PBEsol gives Si: the Si(001) surface with 1 Cl, 1 P and 4 H added, structure e65563 an energy difference ΔE with respect to the starting configuration of -4.48 eV.
r2SCAN meta-GGA gives the (001) surface of Pt5PbP in P4/mmm a surface energy σ of 0.99 J/m2.
HSE06 hybrid DFT gives rhombohedral F2 La1 O1 Tl1 in R$\bar{3}$m a calculated direct band gap of 3.45 eV.
r2SCAN+rVV10 predicts that rhombohedral Pt7 Rh2 Te8 in R$\bar{3}$m has a ρ of 11.40 g cm⁻³, a decomposition energy ΔE$_{d}$ (compound minus competing phases) of 47 meV per atom, an energy of cohesion of 4.69 eV per atom and a density of states at the Fermi level of 0.48 per eV per atom.
r2SCAN meta-GGA gives Cu: the Cu(111) surface with 2 Cu and 1 Si added, structure b661ea an energy difference ΔE with respect to the starting configuration of -0.49 eV.
r2SCAN, against HSE06's band edges predicts that H$_{i}$ in monoclinic Al2 Ca3 P4 in C2/c has a defect donor level below the conduction band edge of 0.79 eV, an E$_{A}$ − E$_{V}$ of 1.14 eV and a min(E$_{T}$ − E$_{V}$, E$_{C}$ − E$_{T}$) for the deepest defect level of 0.79 eV.
r2SCAN meta-GGA gives triclinic Be4 N12 P6 S1 in P1 an incompressibility of 129 GPa.
rev-vdW-DF2 predicts that ThTe3 in Cmcm has a net spin moment of 0.00 Bohr magnetons per atom.
r2SCAN+rVV10 gives tetragonal Ge2 K1 Ni2 in I4/mmm a ρ of 5.11 g cm⁻³, an energy of cohesion of 3.93 eV per atom and a density of states at the Fermi level of 0.533 per eV per atom.
r2SCAN meta-GGA predicts that hexagonal Cu2 Yb1 in P6$_{3}$/mmc has a V/N of 16.2 Å³/atom. When Cu2 Yb1 (Imma) is measured, the volume is 18.22 Å³/atom (diffraction).
r2SCAN predicts that InP (dopant: Be, doping density: 10^18.35/cm³, growth: 1000 °C at anion share 0.7) has a log₁₀ of the hole density in cm⁻³ of 18.26, an acceptor ionization energy of 0.0331 eV, a log₁₀ of the charge carried by compensating defects in e per cm³ of 13.88 and a supersaturation Δμ of -0.0927 eV.
the study of a defect (r2SCAN, against HSE06's band edges) gives H$_{i}$ in orthorhombic Ac2 Hf1 Te5 in Pnma a defect formation enthalpy at mid-gap E$_{F}$ under the growth conditions most favourable to the defect of 1.42 eV and a formation energy of interstitial H⁺ with the Fermi level at the valence band maximum of 1.08 eV.
band alignment in G0W0 (on r2SCAN's bands) predicts that the (101) surface of orthorhombic O16 Pb1 Si4 Zr3 in C222 has a G₀W₀ ionisation potential (IP) of 9.52 eV and an E$_{vac}$ − E$_{CBM}$ (G0W0, most stable face) of 4.98 eV.
r2SCAN+rVV10 predicts that α-PbSnF$_{4}$ has a ρ of 7.12 g cm⁻³, a decomposition energy ΔE$_{d}$ (compound minus competing phases) of -6 meV per atom and an energy of cohesion of 4.21 eV per atom. As measured, it has a density of 6.57 g/cm³ (tetragonal, X-ray density).
r2SCAN meta-GGA gives tetragonal C2 Rh1 U2 in I4/mmm a ρ of 13.17 g cm⁻³, a decomposition energy ΔE$_{d}$ (compound minus competing phases) of -7 meV per atom, an energy of cohesion of 6.75 eV per atom and a density of states at the Fermi level of 0.71 per eV per atom.
r2SCAN+U, scaled to measurement predicts that pyrochlore Y$_{2}$Ti$_{2}$O$_{7}$ in Fd$\bar{3}$m has a Mn⁴⁺ R-line energy (r²SCAN+U) of 1.86 eV.
HSE06 hybrid DFT gives cubic Be1 Te1 in F$\bar{4}$3m a net spin moment of 0.00 Bohr magnetons per atom.
an optimally tuned hybrid with spin-orbit coupling gives CaYAlO4 in I4mm a calculated energy gap of 6.11 eV.
r2SCAN meta-GGA gives CaLa2S3F2 in I4/mmm an enthalpy of formation of -3.15 eV per atom.
r2SCAN meta-GGA gives hexagonal Br1 Li3 O4 S1 in P6$_{3}$mc a ρ of 2.72 g cm⁻³, a decomposition energy ΔE$_{d}$ (compound minus competing phases) of 19 meV per atom and an energy of cohesion of 4.22 eV per atom.
r2SCAN meta-GGA gives K2NiF4-type Rb$_{2}$ZnF$_{4}$ a V/N of 16.7 Å³/atom.
HSE06 hybrid DFT gives SbPO4 in P21/m a calculated energy gap of 5.50 eV.
r2SCAN meta-GGA predicts that orthorhombic B1 Gd1 O3 in Pnma (remark: the magnetic order is undecided) has a net spin moment of 0.00 Bohr magnetons per atom. Experiment gives B1 Gd1 O3 (C2/c) a saturation moment per atom of 1.32 μB (powder, 2 K, magnetisation saturated in 9 T).
DFT (PBE) gives the (0001) surface of hexagonal N2 Sc1 Ta1 in P6$_{3}$/mmc a surface energy σ of 2.82 J/m2.